| Formula | Space group | System | Functional | Remark | E_f [eV per atom] | observed |
|---|---|---|---|---|---|---|
| HfSi2CGe2 | P3m1 | - | PBEsol | doubtful: the cells may differ in a second way, such as a distortion that only some of them made, so their differences needn't come from the stated change | 0.15 | - |
| ordered ZrSnS₂.₅Se₁.₅ | Pm | - | r2SCAN+D3(BJ) | - | -1.08 | - |
| Hf3InN4 | Pm-3m | - | LDA | - | -1.52 | - |
| ZnFe₄B₄Si | Cmmm | ferromagnetic configuration | PBEsol | - | -0.33 | - |
| Y₄P₂Te₃ | P6̄m2 | - | r2SCAN | - | -1.08 | - |
| Ni₂₀PrSm₂P₆ | Fm3̄m | - | PBE | - | -0.53 | - |
| NiPdGe₂ | P2₁/c | - | SevenNet-0 (machine-learned potential) | - | -0.35 | - |
| ordered ZnS₀.₅Se₀.₂₅Te₀.₂₅ | P3m1 | - | PBEsol | - | -0.62 | - |
| Al₄In₃P₄As₃ | R3m | - | r2SCAN+D3(BJ) | - | -0.50 | - |
| ordered Hf₀.₂₅Zr₀.₇₅Se₂ | P4̄2m | - | PBEsol | doubtful: it includes the strain energy of another functional's geometry | -1.09 | - |
| ReWS₂Se₂ | P6̄m2 | - | r2SCAN+D3(BJ) | - | -0.50 | - |
| ordered HgTe₀.₇₅Se₀.₂₅ | P4̄3m | - | PET-OMAD-S (machine-learned potential) | - | -0.14 | - |
| ordered Mg₀.₅Cd₀.₅B₂H₈ | Cmm2 | - | LDA | doubtful: it includes the strain energy of another functional's geometry | -0.18 | - |
| VTiSiGe | Pmm2 | - | PBEsol | - | -0.42 | - |
| CoIrSi₄ | R3̄m | - | PBEsol | - | -0.55 | - |
| tetragonal perovskite strontium hafnate | - | - | PBE | - | -3.38 | SrHfO3 (Pnma): formation enthalpy -1784 kJ/mol (298 K, Kubaschewski's thermochemical tables) |
| Cu₂AuAsTe₄ | P4̄2m | - | PBEsol+D3 | doubtful: it includes the strain energy of another functional's geometry | 0.11 | - |
| Ga4TeSeS2 | Ama2 | - | MACE-MPA-0 (machine-learned potential) | - | -0.39 | - |
| Hf3AlC2 MAX phase | P63/mmc | - | MACE-MPA-0 (machine-learned potential) | - | -0.85 | - |
| ordered Hf₀.₇₅Ti₀.₂₅C | P4/mmm | - | PBE | - | -0.94 | - |
| GaCsF₄ | I4̄m2 | - | LDA | - | -2.83 | - |
| LiLaW2Se8 | I-4 | - | r2SCAN | doubtful: it includes the strain energy of another functional's geometry | -0.70 | - |
| ordered Ba₀.₅Ca₀.₅ZrO₃ | Cmmm | - | PBE | - | -3.24 | - |
| CuGeO2 | - | sheet | PBEsol | - | -0.75 | - |